Simulation summary

1. monoclinic B1 Rb1 Se3 (P2_1/c), under biaxial strain of +1.6% in the (100) plane, other dimensions fixed: PBE hole mass (harmonic mean over directions) 1.471 m_e, energy relative to the unstrained cell 1.904 meV/atom, mean in-plane stress, positive in tension 0.625 GPa
2. orthorhombic B8 La1 Th1 W2 (Amm2), (001) in-plane biaxial strain of +0.75%: SevenNet-0 (machine-learned potential) volume 12 Å³/atom
3. GeSi3O8 (C2/m), +1% biaxial strain in the (100) plane: PBEsol longest distance from O to its first shell of neighbours 1.901 Å, strain normal to the (100) plane -0.941 %
4. Fe3Co2Ni7 (Pmm2), +3.6% biaxial strain in the (001) plane, other dimensions held: MACE-MPA-0 (machine-learned potential) energy relative to the unstrained cell 34.73 meV/atom, mean in-plane stress, positive in tension 12.74 GPa
5. orthorhombic Au1 Sb4 (Ccce): PBEsol formation energy 0.1 eV/atom
6. L12 Mg3Sn: PET-MAD-S 1.6 (machine-learned potential) formation energy -0.2 eV/atom
7. monoclinic S1 Se3 Sn6 Te2 (C2/m), (001) in-plane biaxial strain of -2.4%: r2SCAN volume 28 Å³/atom
8. tetragonal As2 Bi1 Ga3 (I-4m2), at the lattice parameters of Ga3P2Bi: PBE shear modulus (Hill average) 29.94 GPa, Young's modulus (Hill average) 79.08 GPa, elastic constant C11 123.2 GPa, elastic constant C12 39.61 GPa, elastic constant C13 57.55 GPa, elastic constant C33 105.3 GPa
9. InNbS4 (Cmmm), at 8 GPa: CHGNet 0.3.0 (machine-learned potential) volume 21 Å³/atom
10. tetragonal Au1 Cu1 Ga2 Se4 (I-4): SevenNet-l3i5 (machine-learned potential) shear modulus (Hill average) 16.54 GPa, Young's modulus (Hill average) 45.22 GPa, elastic constant C11 72.63 GPa, elastic constant C12 49.57 GPa, elastic constant C13 49.02 GPa, elastic constant C33 70.63 GPa
11. orthorhombic sodium hydroxide, [100], [010] shear strain component = +5.4%: PET-OMAD-S+D3(BJ) (machine-learned potential) energy relative to the unstrained cell -1.937 meV/atom, shear stress -0.264 GPa
12. monoclinic Co1 Ge1 Ni3 Si3 (Pm): PBEsol (remark: without LO-TO splitting) highest zone-center phonon 417 cm-1
13. PtPd2NiSi4 (Pm), +1.5% biaxial strain in the (001) plane: PBE density of states within about 0.2 eV of the Fermi level 0.256 states/eV per atom
14. cubic aluminum antimonide, (001) in-plane biaxial strain of -1.5%: PBE+D3 volume 29 Å³/atom [experiment: unstrained AlSb (F-43m): volume 28.86 Å³/atom (diffraction)]
15. monoclinic As3 Ga2 In4 P3 (Cm): LDA shortest distance from As to its first shell of neighbours 2.451 Å, longest distance from As to its first shell of neighbours 2.604 Å
16. tetragonal strontium aluminum tantalate (P4/mmm): SevenNet-0 (machine-learned potential) volume 12 Å³/atom
17. rock-salt SrTe (Fm-3m), -1.2% biaxial strain in the (111) plane: GW (G0W0 from PBE) calculated smallest direct gap 3.458 eV [experiment: unstrained SrTe (Fm-3m): smallest direct gap 3.6 eV (optical spectroscopy)]
18. monoclinic N3 Nb1 Ta2 (Cm): MS2 calculated band gap 0.0 eV
19. rhombohedral Li2 Nb1 O6 Ta1 (R3), ε_[0001] = +0.8%, uniaxial: PBE volume 11 Å³/atom
20. orthorhombic Cd2 S2 Se1 Zn1 (Imm2): TASK electron effective mass 0.19 m_e
21. cubic Ge1 Hf5 N8 (F-43m): r2SCAN calculated smallest direct gap 1.175 eV
22. trigonal S3 Se3 Ti1 Zr2 (P3m1): LDA formation energy -1.4 eV/atom
23. rhombohedral Cd1 Mn1 O6 Sn2 (R3), at the lattice parameters of CaCdSn2O6: PBE magnetic moment 0.5 μB/atom
24. cubic cesium hexabromostannate: r²SCAN+SOC Poisson's ratio (Hill average) 0.263, longitudinal speed of sound in a polycrystal 2.133 km/s, transverse speed of sound in a polycrystal 1.210 km/s, elastic Debye temperature 120.4 K
25. rock-salt niobium nitride: PBE elastic constant C44 80.68 GPa, Poisson's ratio (Hill average) 0.311, longitudinal speed of sound in a polycrystal 7.717 km/s, transverse speed of sound in a polycrystal 4.041 km/s, elastic Debye temperature 610.4 K [experiment: C44 117 GPa (295 K, neutron scattering), Poisson's ratio 0.26 (sound velocity), Debye temperature 363 K (calorimetric, heat capacity); NbN (hexagonal epsilon-NbN, P63/mmc): longitudinal speed of sound 8.77 km/s (ceramic, 300 K, ultrasonic interferometry), transverse speed of sound 4.91 km/s (ceramic, 300 K, ultrasonic interferometry)]
26. trigonal Ge2 Sb1 Sc1 Se5 (P3m1): LDA elastic constant C13 30.78 GPa, elastic constant C33 82.36 GPa, elastic constant C44 34.12 GPa, Poisson's ratio (Hill average) 0.239
27. rhombohedral Hf1 O6 Sn1 Zn2 (R3), (10-10) in-plane biaxial strain of -1.6%: MACE-MPA-0 (machine-learned potential) volume 12 Å³/atom
28. SiGe (Cm), -1.5% uniaxial strain along [100]: GFN1-xTB (tight binding) energy relative to the unstrained cell 2.028 meV/atom, uniaxial stress, positive in tension -1.733 GPa
29. trigonal Cu4 Ga3 In1 O8 (P-3m1), under biaxial strain of +2% in the (10-10) plane, other dimensions fixed: PBEsol energy relative to the unstrained cell 11.41 meV/atom, mean in-plane stress, positive in tension 7.888 GPa
30. Cd2AsCl (R-3m), at 4 GPa: PBE volume 23 Å³/atom
31. hexagonal Br2 Cl1 Tl3 (P-6m2), (0001) in-plane biaxial strain of -2.4%: rSCAN (remark: doubtful) electron effective mass 0.47 m_e
32. monoclinic C1 Ge7 Si8 (C2): GLLB-SC hole mass (harmonic mean over directions) 0.236 m_e